Simulation summary

We ran PBEsol on chalcopyrite copper aluminum selenide (+1.5% biaxial strain in the (001) plane) and found that its cell parameter a is 5.645 Å, its c-axis length is 10.83 Å, its ρ_calc is 4.784 g cm⁻³, its average nearest-neighbor distance is 2.409 Å, its shortest bond length from Cu to its first coordination sphere is 2.406 Å and its longest Cu–X distance (X = first-shell neighbor) is 2.406 Å. Measurements on unstrained CuAlSe2 (chalcopyrite, I-42d) find a = 5.602 Å and a density of 4.69 g/cm³ (298 K). When AsBiMnV (space group P3m1, #156) is calculated with PBEsol, the magnetic moment per atom is 1.0 μB per atom. When a 2D sheet of hafnium(IV) selenide (HfSe2) (+1.6% biaxial strain in its plane) is calculated with PBEsol, the E_vac − E_VBM is 5.6 eV. We ran PBE on Re2SSe3 (space group P3m1) and found that its density of states within about 0.2 eV of the Fermi energy is 0.710 states/eV per atom. We ran LDA on TaMoAs2Cl2 (space group Cm) (+1.2% uniaxial strain along [001]) and found that its density of states within about 0.2 eV of the Fermi energy is 0.478 states/eV per atom. We ran r2SCAN on O6Pb2SnTi (space group I4mm, #107) and found that its volume per atom is 13 Å3/atom. When hcp cobalt metal (space group P63/mmc, #194) (-1% biaxial strain in the (0001) plane) is calculated with PBEsol, the density of states within about 0.2 eV of the Fermi energy is 0.862 states/eV per atom, the spin polarisation in the vicinity of the Fermi level is -62.43 %, the largest single-site spin moment (m_max) is 1.562 μ_B and the average in-plane stress (σ_xx + σ_yy)/2 (tensile > 0) is -5.380 GPa. Experimentally, unstrained Co (P63/mmc) has an ordered moment of 1.72 μB (for Co, 0 K, neutron diffraction). We ran PET-MAD-S 1.6 (machine-learned potential) on NbW4 (space group C2/m, #12) and found that its Hill shear modulus is 107.4 GPa and its polycrystalline Young's modulus (Hill) is 274.9 GPa. We ran PBEsol on HfO6SnZn2 (space group R3, #146) (-2.4% biaxial strain in the (11-20) plane) and found that its volume per atom is 11 Å3/atom. When ordered W0.5Mo0.5Si2 (space group P2, #3) (-1% biaxial strain in the (001) plane) is calculated with PBEsol, the cell parameter a is 4.535 Å, the cell length b is 6.528 Å, the c-axis length is 7.976 Å, the ρ_calc is 8.274 g cm⁻³, the average nearest-neighbor distance is 2.537 Å and the shortest bond length from Si to its first coordination sphere is 2.528 Å. When hexagonal CsMgCl3 (space group P63/mmc) (+0.5% biaxial strain in the (0001) plane) is calculated with PBE, the m_e* is 0.39 m0. We ran PBE on Er3Ni6As2P4 (space group Immm) and found that its volume per atom is 15 Å3/atom. We ran PBE on NiGa4 (space group I4/mmm) and found that its formation enthalpy is -0.2 eV per atom. We ran PBEsol on lithium nitridoferrate(III) (Li3FeN2) (space group Ibam, #72) and found that its longest N–X distance (X = first-shell neighbor) is 2.138 Å. When CaSrSn2O6 (space group P4/mmm) is calculated with SevenNet-0 (machine-learned potential), the formation enthalpy is -2.2 eV per atom. When rock-salt silver monochloride (+4.5% shear strain between [001] and [110]) is calculated with GFN1-xTB (tight binding), the m_e* is 0.74 m0. When unstrained AgCl (Fm-3m) is measured, the electron mass is 0.302 m_e. When cubic barium metatitanate (space group Pm-3m, #221) is calculated with rigid-ion Morse (force field), the K_0 is 163 GPa. In the lab, it shows a bulk modulus of 200 GPa (cubic perovskite). When Ba2O6SnTi (space group Fm-3m, #225) is calculated with rSCAN, the calculated energy gap is 3.4 eV. When CdCu2Pb (space group Fm-3m, #225) is calculated with PBEsol (remark: without LO-TO splitting), the highest phonon wavenumber at q = 0 (without LO–TO splitting) is 116 1/cm. When F2NiO2Sb (space group C2/c, #15) is calculated with r2SCAN, the largest single-site spin moment (m_max) is 1.750 μ_B. When ordered Cd0.5Hg0.5S0.5Te0.5 (space group P3m1, #156) (-0.8% biaxial strain in the (0001) plane) is calculated with PBE (remark: without LO-TO splitting), the highest phonon wavenumber at q = 0 (without LO–TO splitting) is 240 1/cm. When wurtzite MgS (space group P63mc) (+1.6% biaxial strain in the (0001) plane, other dimensions held) is calculated with PBEsol, the static dielectric constant ε_0 is 7. Measurements on unstrained MgS (rock salt, Fm-3m) find a static permittivity of 11. We ran PBE on TiTa3O8 (space group P4/mmm) (remark: doubtful) and found that its magnetic moment per atom is 0.1 μB per atom. When ordered K0.5Li0.5TaO3 (space group R32, #155) is calculated with MACE-MPA-0 (machine-learned potential) (remark: without LO-TO splitting), the highest phonon wavenumber at q = 0 (without LO–TO splitting) is 907 1/cm.